First-principles data

Q: What does SCAN+rVV10 give for Cs2AgBiCl6 double perovskite (biaxially strained by -2.25% in the (001) plane)?
A: The direction-averaged hole mass mh (harmonic mean) is 0.400 m_0.

Q: What does HSE06 give for tetragonal Co2Pd2GeSi (P4mm) (remark: doubtful; without LO-TO splitting)?
A: The highest optical phonon frequency at Γ is 353 cm-1.

When unstrained Pd3Sn (Pm-3m) is measured, the volume is 15.71 Å³/atom (diffraction).
Q: What does PET-OMAD-S (machine-learned potential) give for L12 Pd3Sn (biaxially strained by +1.5% in the (111) plane)?
A: The volume per atom is 15.9 Å3/atom.

Q: What does r²SCAN give for beta-NbPt3 (biaxially strained by -3.6% in the (010) plane)?
A: The maximum first-shell Pt–neighbour separation r_max is 2.932 Å and the strain perpendicular to the (010) plane is 4.031 %.